Computed values

When a neutral Y-on-Ta antisite in M'-YTaO4 in P2/c (24-atom cell) is calculated with HSE06@PBE, the theoretical largest spacing between adjacent energy levels near the Fermi level is 4.081 eV, the theoretical energy gap between occupied and unoccupied states is 1.749 eV, the total spin magnetic moment of the cell is 2 μB and the maximum spin magnetic moment on a single atom is 0.325 μB. In experiments on YTaO4 (P2/c), the optical gap is 5.1 eV (at an unstated temperature, from absorption and luminescence, on a powder).
We ran GGA-PBEsol on Zn replacing Ga (site 3 of 3) in Al$_{4}$Ga$_{3}$P$_{7}$ in R3m (1 out of 9) and found that its theoretical largest spacing between adjacent energy levels near the Fermi level is 1.153 eV and its theoretical energy gap between occupied and unoccupied states is 0.000 eV.
When neutral antisite Zn on the Mg sublattice in ZnMgO$_{2}$ in P3m1 ((0001)-oriented, in-plane biaxial strain of -1.5%, supercell size 36 atoms) is calculated with PBE+D3(BJ), the theoretical largest spacing between adjacent energy levels near the Fermi level is 1.714 eV and the theoretical energy gap between occupied and unoccupied states is 1.714 eV. In experiments on ZnMgO2 (alloy, P63mc), the band gap is 4.5 eV (film).
When O substituting for P in B3P2N in Cmc21 (1 in 16) is calculated with GGA-PBE, the theoretical largest spacing between adjacent energy levels near the Fermi level is 1.086 eV and the theoretical energy gap between occupied and unoccupied states is 0.197 eV.
When a neutral N vacancy (next to 4 Sc and 2 Y) in YSc3AlN5 in Cm (50-atom cell) is calculated with GGA-PBEsol, the theoretical largest spacing between adjacent energy levels near the Fermi level is 0.475 eV and the theoretical energy gap between occupied and unoccupied states is 0.000 eV.
We ran LAK on Y replacing Hf in baddeleyite-type HfO$_{2}$ (1 out of 8) and found that its theoretical largest spacing between adjacent energy levels near the Fermi level is 4.911 eV and its theoretical energy gap between occupied and unoccupied states is 0.000 eV. Measurements on undoped HfO2 (monoclinic, P21/c) find a band gap of 5.7 eV.
We ran HSE06@PBE on neutral antisite Sb on the Bi sublattice in kyawthuite (BiSbO$_{4}$) (36-site supercell) and found that its theoretical largest spacing between adjacent energy levels near the Fermi level is 3.877 eV and its theoretical energy gap between occupied and unoccupied states is 3.877 eV.
We ran HSE06@PBE on LuYSi$_{2}$O$_{7}$ in C2 and found that its theoretical largest spacing between adjacent energy levels near the Fermi level is 6.664 eV and its theoretical energy gap between occupied and unoccupied states is 6.664 eV.
When a neutral H interstitial in NaSbSSe in R3m (28-atom cell) is calculated with HSE06 hybrid DFT, the theoretical largest spacing between adjacent energy levels near the Fermi level is 1.126 eV and the maximum spin magnetic moment on a single atom is 0.055 μB.
When Bi replacing Se (site 1 of 3) in Ga$_{2}$In$_{2}$Se$_{3}$Te in R3m (1 out of 12) is calculated with r2SCAN+rVV10, the theoretical largest spacing between adjacent energy levels near the Fermi level is 0.229 eV and the theoretical energy gap between occupied and unoccupied states is 0.000 eV.
We ran HSE06@PBE on the neutral O vacancy (site 2 of 2) in ZrHfGe$_{2}$O$_{8}$ in C2 (24-site supercell) and found that its theoretical largest spacing between adjacent energy levels near the Fermi level is 4.053 eV and its theoretical energy gap between occupied and unoccupied states is 4.053 eV.
When chalcopyrite GaCuTe$_{2}$ is calculated with PBEsol+D3(BJ), the theoretical largest spacing between adjacent energy levels near the Fermi level is 0.290 eV and the theoretical energy gap between occupied and unoccupied states is 0.290 eV. Measurements on it find a band gap of 1.24 eV (300 K, p-type).